formula & space group & case & method & average volume per atom [Å³ per atom] & observed \\
\hline
ScTi2B6 & P6/mmm & - & GGA-PBEsol & 9 & - \\
ordered In$_{0.2}$Al$_{0.8}$N & Imm2, orthorhombic & - & N12 & 11 & - \\
zirconium disulphide & P6$_{3}$mc, hexagonal & (0001)-plane biaxial strain: +0.5% & HSE06+D3 & 24 & - \\
La$_{2}$OsCuSi$_{4}$ & Amm2, orthorhombic & - & r²SCAN & 19 & - \\
C5H6N2O4 & P-1 & +2% biaxial strain in the (010) plane & HSE06+D3 & 10 & unstrained C5H6N2O4 (P-1): volume = 9.88 Å³/atom (293 K, diffraction) \\
CaNi$_{2}$AlSi & I$\bar{4}$m2, tetragonal & - & BEEF-vdW & 16 & - \\
Sb3S4 & R-3m & - & rev-vdW-DF2 & 24 & - \\
MgScAlTe4 & I-4 & - & GGA-PBEsol & 33 & - \\